Computed values

According to LDA, Sn4Ge2Se3Te3 [P2/m] (+0.5% biaxial strain in the (001) plane) has a V/N of 26.5 Å³ per atom.

At the HISS level, Ti₃SbO₂ [P3̄m1] (at p = 6 GPa) shows a V/N of 12.1 Å³ per atom.

At the PET-OMAD-S (machine-learned potential) level, Al₄BP₅ [I4̄m2] shows a V/N of 18.5 Å³ per atom.

At the LDA level, ordered TiI₂.₅Br₀.₅ [Amm2] ((001) in-plane biaxial strain of +2%) shows a V/N of 30.9 Å³ per atom.

At the rev-vdW-DF2 level, WSe2 [P-3m1] (at 8 GPa) shows a V/N of 18.4 Å³ per atom. When WSe2 (P63/mmc) at ambient pressure is measured, the volume is 20.15 Å³/atom (diffraction).

At the MACE-MPA-0 (machine-learned potential) level, Cs₃Ag₂I [P4/mmm] (uniaxial strain ∥ [100]: -1.5%) shows a V/N of 47.2 Å³ per atom.

According to PET-OMAD-S (machine-learned potential), YSc₂Hf₃N₆ [C2/m] ((010) in-plane biaxial strain of +2%) has a V/N of 12.1 Å³ per atom.

At the HSEsol+SOC level, Nb2TiTaC4 [P3m1] shows a V/N of 12.3 Å³ per atom.

At the SOGGA level, Y2FeC [Immm] (+1% biaxial strain in the (001) plane) shows a V/N of 20.1 Å³ per atom.

According to LDA, C₃Si [Pmma] ((001) in-plane biaxial strain of +3%) has a V/N of 8.3 Å³ per atom.

According to MS0, MgPt₂Al [P4/mmm] (uniaxial strain ∥ [001]: +1%) has a V/N of 14.7 Å³ per atom.

At the PBEsol level, ordered SnSe₀.₈Te₀.₂ [I4/mmm] shows a V/N of 27.3 Å³ per atom.

According to r2SCAN+rVV10, CrAs₂Se₆ [R3] ((0001) in-plane biaxial strain of +0.8%) has a V/N of 25.9 Å³ per atom.

At the EAM (force field) level, Ti2Co3Al3 [P4mm] shows a V/N of 14.7 Å³ per atom.

At the HSE06 level, Ca₃Mg₆Sb₂PAs₃ [P31m] shows a V/N of 24.7 Å³ per atom.

According to EAM (force field), Co₂PdFe₄ [I4mm] ((110) in-plane biaxial strain of +1.6%) has a V/N of 12.1 Å³ per atom.

At the r²SCAN level, BaSrPCl [R3m] shows a V/N of 32.8 Å³ per atom.

According to vdW-DF-cx, Sc₄GeAsTe₂ [P2/m] has a V/N of 22.5 Å³ per atom.

At the PET-OMat-S (machine-learned potential) level, CsSnS3 [P-1] shows a V/N of 34.1 Å³ per atom.

At the PET-OMAD-S (machine-learned potential) level, Pd₅CuCd₄ [P4/mmm] (uniaxial strain ∥ [110]: +1.5%) shows a V/N of 15.9 Å³ per atom.

According to PET-OMat-S+D3(BJ) (machine-learned potential), WSSe [P6̄m2] ((0001) in-plane biaxial strain of +1%) has a V/N of 19.0 Å³ per atom.

At the r2SCAN+D3(BJ)-ATM level, ordered Ge₆.₅Si₀.₅C [Cm] shows a V/N of 19.4 Å³ per atom.

At the r²SCAN level, Ag7In2 [P-3m1] shows a V/N of 18.3 Å³ per atom.

According to PBEsol, ZrNbMn4 [F-43m] (spins parallel) has a V/N of 13.3 Å³ per atom.